First-principles data

At the PET-MAD-S 1.6 (machine-learned potential) level, monoclinic InGaAl₂BSb₅ in Cm, #8 shows a formation energy per atom of -0.05 eV per atom.
At the DFT-LDA level, orthorhombic CdGeAsP in I2₁2₁2₁, #24 shows a formation energy per atom of -0.06 eV per atom.
At the rVV10 level, a two-dimensional (2D) nanosheet of trigonal PbZnSeTe in P3m1, #156 (thickness 1 layer) shows a formation energy per atom of -0.20 eV per atom.
At the MACE-MPA-0 (machine-learned potential) level, tetragonal NiCu₂Al in I4̄m2, #119 shows a formation energy per atom of -0.28 eV per atom.
At the DFT (r2SCAN) level, orthorhombic Y₃Pd in Pnma, #62 (remark: doubtful: it includes the strain energy of another functional's geometry) shows a formation energy per atom of -0.49 eV per atom.
According to DFT-LDA, monoclinic In₂Al₃Ga₃P₆Sb₂ in Cm, #8 (remark: doubtful: it includes the strain energy of another functional's geometry) has a formation energy per atom of -0.27 eV per atom.
At the DFT (r2SCAN) level, Tl4Ga4S6TeSe in Cm shows a formation energy per atom of -0.40 eV per atom.
According to DFT (r2SCAN), monoclinic Mg₂Cd₃S₂Se₃ in Cm, #8 has a formation energy per atom of -1.09 eV per atom.
According to DFT (PBEsol), VWIrRh5 in Amm2 has a formation energy per atom of -0.38 eV per atom.
According to DFT-LDA, TiPtGe2 in Pmc21 (remark: doubtful: it includes the strain energy of another functional's geometry) has a formation energy per atom of -0.49 eV per atom.
According to hybrid DFT (HSE06), ZrIr in Cmcm (remark: doubtful: it includes the strain energy of another functional's geometry) has a formation energy per atom of -1.05 eV per atom.
According to hybrid DFT (HSE06), cubic MgZrNi₂ in Fm3̄m, #225 (remark: doubtful: it includes the strain energy of another functional's geometry) has a formation energy per atom of -0.33 eV per atom.
At the DFT (PBEsol) level, Ni6Co4CuAl in Imm2 shows a formation energy per atom of -0.09 eV per atom.
At the PET-OMat-S (machine-learned potential) level, Cs2YbCl4 in I4/mmm shows a formation energy per atom of -2.08 eV per atom.
According to PBEsol+D3(BJ), tetragonal Ag₈Sn in I4/mmm, #139 (remark: doubtful: it includes the strain energy of another functional's geometry) has a formation energy per atom of 0.00 eV per atom.
At the DFT (PBEsol) level, tetragonal YScNb₂O₈ in I4̄, #82 shows a formation energy per atom of -3.22 eV per atom.
According to MACE-MPA-0 (machine-learned potential), tetragonal CaNiSiGe₂ in I4mm, #107 has a formation energy per atom of -0.45 eV per atom.
At the SG4 level, monoclinic Rb₄CaCdSn₂ in C2/m, #12 shows a formation energy per atom of -0.13 eV per atom.
At the optB88-vdW level, SrRhZn in Pnma (remark: doubtful: it includes the strain energy of another functional's geometry) shows a formation energy per atom of -0.42 eV per atom.
According to optB86b-vdW, a sheet of Zr2WTiTe8 in C2/m (1 layer) (remark: doubtful: it includes the strain energy of another functional's geometry) has a formation energy per atom of -0.44 eV per atom.
According to MACE-MPA-0 (machine-learned potential), Ti2Zr2Se7Te in Pm (remark: doubtful: it includes the strain energy of another functional's geometry) has a formation energy per atom of -1.16 eV per atom.
At the PET-OMAD-S (machine-learned potential) level, orthorhombic IrRhAu₄Zn₁₀ in Cmmm, #65 shows a formation energy per atom of -0.24 eV per atom.
According to DFT-LDA, paramontroseite vanadium dioxide in Pnma, #62 (remark: doubtful: it includes the strain energy of another functional's geometry) has a formation energy per atom of -2.76 eV per atom. In experiments on VO2 (distorted TiO2 type, P21/c), the formation enthalpy is -718 kJ/mol, or -2.48 eV/atom.
At the vdW-DF2 level, cubic Ti₄Fe₃RuAl₈ in P4̄3m, #215 shows a formation energy per atom of -0.42 eV per atom.
At the DFT (r2SCAN) level, tetragonal SnGeS₄ in I4̄, #82 shows a formation energy per atom of -0.42 eV per atom.
According to hybrid DFT (HSE06), tetragonal Ti₅Si₄ in P4₁2₁2, #92 (remark: doubtful: it includes the strain energy of another functional's geometry) has a formation energy per atom of -0.86 eV per atom. Experimentally, it has a formation enthalpy of -683 kJ/mol (mass spectrometry).
According to MACE-MPA-0+D3(BJ) (machine-learned potential), trigonal Ca₆S₂OCl₆ in P3̄1m, #162 has a formation energy per atom of -2.57 eV per atom.
At the PBEsol+SOC level, rhombohedral In₆GaAs₂Sb₅ in R3m, #160 (remark: doubtful: it includes the strain energy of another functional's geometry) shows a formation energy per atom of -0.08 eV per atom.
At the PET-MAD-S 1.6 (machine-learned potential) level, orthorhombic CsKMg₂SbAs in Imm2, #44 shows a formation energy per atom of -0.78 eV per atom.
According to MACE-MPA-0 (machine-learned potential), Z-phase TaCrN in P4/nmm has a formation energy per atom of -0.81 eV per atom.
At the hybrid DFT (HSE06) level, CdSbO2Cl in P21/m shows a formation energy per atom of -1.27 eV per atom.
At the DFT (PBEsol) level, tetragonal TaV₂Ge₂ in P4/mbm, #127 shows a formation energy per atom of -0.31 eV per atom.